Crystal  Symmetry  System  Functional  Result  experimental value
Be2SeS  P-4m2  -  derived from HSE06, and from the study of doping limits (r²SCAN, against HSE06's band edges)  energy difference between the n-type and p-type doping limits 3.87 eV  -
monoclinic Co7 Fe3  #12  -  r²SCAN  volume 11 Å³/atom  -
LaTa7O19  P-6c2  interstitial Cl  the study of a defect (r²SCAN, against HSE06's band edges)  ΔE_f of the defect at midgap under optimal growth conditions for its formation 1.82 eV; E_f(Cl_i) at E_F = E_VBM + E_g/2 with μ_Cl at its elemental value 0.62 eV  -
monoclinic As1 Ru1 Te1  #14  -  a search for surface states (r²SCAN)  theoretical extent of unoccupied surface states into the band gap 0.72 eV; theoretical extension of filled surface states into the gap from the valence band edge 0.00 eV; theoretical total in-gap energy width of surface states 0.72 eV  -
rhombohedral Mo1 W6(41-50) slab  #148  -  r²SCAN  surface energy γ 3.7 J/m2  -
monoclinic Ge2 Na1 O6 Sc1  #15  neutral O vacancy defect (v_O)  r²SCAN with the RPA's correction  O vacancy formation energy with RPA correction 3.96 eV  -
Gd4Ni3C5  C2/m  (001) surface  r²SCAN  work function φ 2.6 eV  -
matlockite-type strontium chloride fluoride  #129  -  r²SCAN+rVV10  enthalpy of formation -3.7 eV/atom  -
orthorhombic Ba1 Ca1 Sn1  #62  neutral Ba vacancy defect (v_Ba)  r²SCAN+rVV10  change in total supercell magnetisation on introducing a vacancy 0.93 μB  -
orthorhombic B2 C2 Mg1(010) slab  #58  -  r²SCAN+rVV10  χ (semilocal DFT) 1.08 eV; semilocal ionization energy 2.59 eV  -
hexagonal Rb3Bi(0001) slab  #194  -  r²SCAN+rVV10  surface energy γ 0.2 J/m2  -
tetragonal yttrium vanadate (YVO4)  #141  -  HSE06  volume 13 Å³/atom  volume 13.28 Å³/atom (diffraction)